Benchmark for C12H6N18ORb2 (C2/c)

### Volume
| source | value | notes |
|---|---|---|
| r²SCAN+rVV10 | 12.75 Å³/atom | calculated |
| experiment | 13.28 Å³/atom | diffraction |